Task: estimate the HSEsol result for ordered MgSe0.5S0.5 (R-3m, No. 166).
Answer: calculated smallest direct gap 3.73 eV, calculated band gap with SOC 2.74 eV, mass per unit volume 3.57 g/cc and E_compound − E_competing phases 12 meV atom⁻¹

Task: estimate the r2SCAN result for the (110) surface of HfTi4Bi4 (I4/m) (remark: on (110), next to Ti).
Answer: r²SCAN co-adsorption energy of adjacent NH3 fragments -0.43 eV

Task: estimate the r2SCAN result for Ca2Ge3O8 (C2/m, No. 12).
Answer: elongation of the Wulff shape 1.31, Wulff shape flatness 1.02, dominant facet family's share of the equilibrium crystal shape (ECS) area 37 %, mean surface energy of the equilibrium morphology 0.95 J/m^2, 5 nm particle formation energy -2.274 eV/atom and particle sphericity from the Wulff construction 0.92

Q: What does r2SCAN give for Hf3Ni4Si4 (Immm, No. 71)?
A: The mass per unit volume is 9.65 g/cc, the E_compound − E_competing phases is -25 meV atom⁻¹, the E_coh is 6.01 eV/atom and the total DOS at the Fermi energy is 0.22 per eV per atom.

Q: What does r2SCAN give for Pr4ZnSi3 (Pmm2, No. 25) (remark: 4f levels left out)?
A: The calculated bandgap is 0.00 eV.

Q: What does r2SCAN give for ordered Mg0.2Zn0.8S (P3m1, No. 156)?
A: The bulk modulus B is 74 GPa.

Task: estimate the HSE06 result for zinc-blende aluminum phosphide.
Answer: calculated smallest direct gap 4.17 eV
Measurements on it find a smallest direct gap of 3.62 eV (zincblende, 298 K).

Q: What does r2SCAN+rVV10 give for Na2WO4 (Fd-3m)?
A: The heat of formation is -2.36 eV/atom.
In the lab, it shows a formation enthalpy of -1544.7 kJ/mol (single crystal, 298.15 K, solution calorimetry).

Q: What does r2SCAN give for KMg3Al8 (P3m1)?
A: The mass per unit volume is 2.29 g/cc, the E_compound − E_competing phases is 87 meV atom⁻¹, the E_coh is 2.82 eV/atom and the total DOS at the Fermi energy is 0.43 per eV per atom.

Task: estimate the r2SCAN result for Mg8RuIr7F48 (R-3, No. 148).
Answer: mean atomic volume 12.5 Å³ per atom

Task: estimate the r2SCAN result for the (111) surface of CoGa3 (P42/mnm).
Answer: adsorption energy E_ads of F at the r2SCAN level -1.037 eV

Q: What does r2SCAN give for Ca48Ge7BO64 (Fm-3m) (remark: the magnetic order is undecided)?
A: The magnetization M is 0.01 μ_B/atom.

Q: What does r2SCAN+rVV10 give for the (211) Tl6SnBr8 surface (Fm-3m, No. 225)?
A: The specific surface energy is 0.23 J/m^2.

Task: estimate the r2SCAN with spin-orbit coupling result for ZnBe3Te4 (P-43m, No. 215).
Answer: ΔE_valley (VBM, r2SCAN) 0.000 meV

Q: What does r2SCAN+rVV10 give for the (11-21) YCu2Ga3 surface (P6/mmm, No. 191)?
A: The workfunction is 4.28 eV.

Task: estimate the HSE06 result for spinel Er2MgSe4 (remark: 4f levels left out).
Answer: calculated smallest direct gap 2.18 eV and calculated band gap with SOC 2.03 eV

Task: estimate the PBEsol result for Zr7Pd16InGa8 (Fm-3m, No. 225).
Answer: heat of formation -0.72 eV/atom

Q: What does r2SCAN give for C40 niobium disilicide (P6222, No. 180)?
A: The mean atomic volume is 14.6 Å³ per atom.
When NbSi2 (P6222) is measured, the volume is 14.60 Å³/atom (diffraction).

Task: estimate the r2SCAN result for a single antimony impurity atom in HfCoGe2 (Pbam, No. 55).
Answer: dissolution energy of antimony 0.61 eV, enthalpy of dissolution per Sb atom at saturation 0.80 eV, volume change per Sb solute atom 6.5 Å3 and ΔH_sol(saturation) − ΔH_sol(elemental reference) 0.19 eV

Q: What does r2SCAN give for Ba2InO3Br (P4/nmm, No. 129)?
A: The heat of formation is -2.50 eV/atom.

Task: estimate the r2SCAN result for the (212) YZrRu2 surface (P4/mmm, No. 123).
Answer: specific surface energy 2.11 J/m^2

Task: estimate the r2SCAN result for Ag16Hg7AuGe8O32 (P1, No. 1).
Answer: heat of formation -0.78 eV/atom

Task: estimate the r2SCAN+rVV10 result for the (113) surface of HfCuSiAs (P4/nmm).
Answer: specific surface energy 1.75 J/m^2

Task: estimate the r2SCAN result for Ti47In16Sn (Cm, No. 8) (remark: the magnetic order is undecided).
Answer: magnetization M 0.03 μ_B/atom

Q: What does PBEsol give for PbSi7 (P-43m, No. 215)?
A: The bulk modulus B is 80 GPa.

Task: estimate the r2SCAN+U result for Ba24GaV7O40 (I-4m2, No. 119).
Answer: mean atomic volume 17.4 Å³ per atom

Task: estimate the r2SCAN result for BaBeSiO4 (Cm).
Answer: total (electronic + ionic) dielectric constant 9.1

Q: What does HSE06+D3 give for Cu2CdSnSeS3 (Cm, No. 8)?
A: The magnetization M is 0.00 μ_B/atom.

Task: estimate the HSE06 result for CuNbO3 (Cmcm, No. 63).
Answer: heat of formation -1.94 eV/atom

Q: What does r2SCAN+U give for the (100) surface of HoCrO3 (Pnma)?
A: The specific surface energy is 1.84 J/m^2.

Q: What does r2SCAN+rVV10 give for LiZn2GaSe4 (I-42m, No. 121)?
A: The heat of formation is -0.93 eV/atom.

Q: What does HSE06 give for InGeSe (R-3m)?
A: The calculated smallest direct gap is 0.79 eV and the calculated band gap with SOC is 0.76 eV.